DFT results

When Nb3Se5Br7 in P21/m is calculated with HSE06, the calculated lowest direct bandgap is 1.97 eV. When Al2MoO6 in P42/mnm is calculated with HSE06, the calculated E_gap is 2.21 eV. When Sc3Mg2Tc in Cmmm is calculated with revTPSS, the E_form is -0.13 eV atom⁻¹. We ran r²SCAN on Mn2Pd9Sb in P4/mmm and found that its maximum on-site magnetic moment is 4.18 μB, its saturation magnetic polarisation J_s is 0.61 T, its magnitude of the spin polarization at the Fermi level is 20 % and its energy gain of the FM state over the most stable alternative spin configuration is 5 meV per magnetic atom. We ran r²SCAN on Ba2AuTaO6 in P21/m and found that its magnetic moment is 0.00 μB per atom. When Sr2TmNbO6 in Imm2 (gap: HSE06, wavelength: 193, thickness: 500) is calculated with r²SCAN with independent particles and HSE06's gap, at long wavelengths, the n(0) (IPA) is 1.99 and the independent-particle birefringence Δn in the long-wavelength limit is 0.005. We ran r²SCAN+rVV10 on YO (yttrium monoxide) in R-3m and found that its E_form is -3.18 eV atom⁻¹. We ran r²SCAN+rVV10 on La4Al3O10 in I4/mmm and found that its energy width ΔE of the transparent range above the lowest plasmon resonance is 0.11 eV, its photon-energy span of the hyperbolic band is 0.37 eV, its C* value in CIELAB colour space is 7, its CIE 1976 lightness (L*) is 38.7, its redness (a*) is 3 and its b* color value (+ yellow, − blue) is -6. We ran r²SCAN on the (2-1-12) surface of SrBi2O6 in P-31m and found that its surface energy per unit area is 0.83 J m-2. When Ge(TeO3)2 in P21/c (temperature: 300) is calculated with Boltzmann equation in PBEsol, the isotropic average of κ_ph at T = 300 K from the Peierls-Boltzmann equation at the PBEsol level is 5.19 W/m·K, the PBEsol Boltzmann-transport lattice thermal conductivity κ_l along the lowest-κ direction at 300 K is 3.00 W/m·K, the ratio of highest to lowest directional lattice thermal conductivity at 300 K from the Boltzmann transport equation with PBEsol is 2.80, the PBEsol-BTE average phonon linewidth normalized by frequency at 300 K is 1.53 % and the relative contribution of phonon coherences to the lattice thermal conductivity at 300 K (BTE, PBEsol) is 4.06 %. When ZrMnSi in Pnma is calculated with r²SCAN+rVV10, the cell volume per atom is 16.1 Å3/atom. When Ce2ZrO6 in P-3m1 is calculated with HSE06, the calculated E_gap is 3.43 eV. We ran harmonic phonons in HSE06 (with PBEsol+U's Born charges) on CuMg3O4 in I4/mcm (element: O) and found that its per-axis RMS thermal displacement of O atoms at 0 K from HSE06 is 0.0518 Å and its per-axis RMS thermal displacement of O atoms at 298 K from HSE06 is 0.066 Å. We ran r²SCAN on MgZr4N5 in I4/m and found that its polarization contrast in reflectance at 633 nm is 18 points. We ran Boltzmann equation in r²SCAN on chromium orthovanadate-III (temperature: 300) and found that its mode-averaged phonon linewidth normalized by frequency at 300 K with the r2SCAN meta-GGA is 0.6 % and its wave-like tunneling fraction of the lattice thermal conductivity at 300 K calculated with r2SCAN is 0.76 %. When ScOs3B4 in Cmcm (gap: HSE06, wavelength: 365, period: 100, width: 30, height: 100) is calculated with Meep, on r²SCAN, the WGP extinction ratio at 365 nm is 33.1 dB and the wire grid polarizer transmission (365 nm) is 71 %. We ran r²SCAN+rVV10 on SnSeS in P3m1 and found that its r2SCAN phonon thermal conductivity in the a direction at 300 K from Boltzmann transport theory is 11.94 W/m·K, its κ_lat,b (300 K, BTE, r2SCAN) is 11.94 W/m·K, its phonon thermal conductivity along the c axis at 300 K from r2SCAN Boltzmann transport calculations is 1.85 W/m·K, its phonon mean free path at 50% cumulative lattice thermal conductivity at 300 K (BTE, r2SCAN) is 54.1 nm, its direction-averaged phonon thermal conductivity of the isotopically pure crystal at 300 K from the Boltzmann transport equation with r2SCAN is 8.71 W/m·K and its Γ_4ph/Γ_total of heat-carrying phonons at 300 K (r2SCAN, BTE) is 4.8 %. We ran r²SCAN+rVV10 on CdIn2SnP4 in I-42m and found that its calculated E_gap is 0.93 eV. We ran r²SCAN+U on Mg2MnNb2O8 in C2/c and found that its mass per unit volume is 4.68 g/cm^3 and its E_compound − E_competing phases is 4 meV per atom. When kotulskite (palladium monotelluride) is calculated with r²SCAN, the E_form is -0.35 eV atom⁻¹. Experimentally, it has a formation enthalpy of -37.7 kJ/mol (kotulskite, 298.15 K). When MgBe2Te3 in Cmc21 is calculated with HSE06, the calculated lowest direct bandgap is 3.37 eV and the calculated band gap including spin-orbit coupling is 2.87 eV. We ran r²SCAN on the (103) face of Mg7SiN6 in Ibam and found that its surface energy per unit area is 1.59 J m-2. When Pd4InGe in Pmc21 is calculated with r²SCAN, from the Fermi surface, the ⟨ω_p⟩ is 3.52 eV. When Th2CoC in Cmcm is calculated with r²SCAN, the E_form is -0.29 eV atom⁻¹. We ran DD-RSH-CAM with spin-orbit coupling on LuAuO2 in R-3m and found that its calculated bandgap difference (lowest direct − fundamental, DD-RSH-CAM) is 0.00 eV. When Ti3ZnO in P4/mbm is calculated with r²SCAN, the maximum on-site magnetic moment is 0.38 μB, the saturation magnetic polarisation J_s is 0.00 T, the magnitude of the spin polarization at the Fermi level is 0.00 % and the energy gain of the FM state over the most stable alternative spin configuration is -6 meV per magnetic atom. When inverse spinel zinc orthostannate in Imma is calculated with HSE06, the κ_ph(300 K) along a from HSE06 Boltzmann transport calculations is 11.02 W/m·K, the b-axis lattice thermal conductivity at 300 K (HSE06, phonon BTE) is 14.26 W/m·K, the c-axis lattice thermal conductivity at 300 K from the Boltzmann transport equation with HSE06 is 10.83 W/m·K, the phonon mean free path at which the normalized cumulative κ_L reaches 0.5 (BTE with HSE06, T = 300 K) is 131.0 nm, the HSE06-BTE average κ_lat at 300 K with no isotope scattering is 12.24 W/m·K and the four-phonon scattering rate normalized to the total rate for heat-carrying phonons at 300 K (BTE at the HSE06 level) is 7.0 %. When ScNb3C4 in Cmmm is calculated with r²SCAN, the B_0 is 276 GPa. We ran r²SCAN on Sc3AgO in I4/mcm and found that its mass per unit volume is 5.09 g/cm^3, its E_compound − E_competing phases is -72 meV per atom, its crystal binding energy relative to isolated atoms is 5.03 eV atom⁻¹ and its Fermi-level density of states is 0.27 per eV per atom. We ran r²SCAN on CoB (cobalt monoboride) in Pnma and found that its mass per unit volume is 7.67 g/cm^3, its E_compound − E_competing phases is -128 meV per atom, its crystal binding energy relative to isolated atoms is 5.75 eV atom⁻¹ and its Fermi-level density of states is 0.11 per eV per atom. In the lab, CoB (Pnma) shows a density of 7.25 g/cm³ (single crystal, 291 K, specific gravity). We ran Boltzmann equation in r²SCAN on Rb2TiSi3O9 in P63/m and found that its r2SCAN BTE coherent share of κ_lat at 300 K is 21.12 %, its max-to-min anisotropy ratio of the phonon thermal conductivity at 300 K from r²SCAN BTE calculations is 1.41, its lattice thermal conductivity along the least conductive direction at 300 K (r2SCAN) is 2.37 W/m·K, its mean relative phonon linewidth at 300 K (BTE, r2SCAN) is 2.36 % and its isotropic average of the lattice thermal conductivity tensor at 300 K (Boltzmann transport, r2SCAN meta-GGA) is 2.69 W/m·K. When BaCu2O2 in I41/amd is calculated with r²SCAN+rVV10, the cell volume per atom is 16.2 Å3/atom. Measurements on it find a volume of 16.48 Å³/atom (diffraction).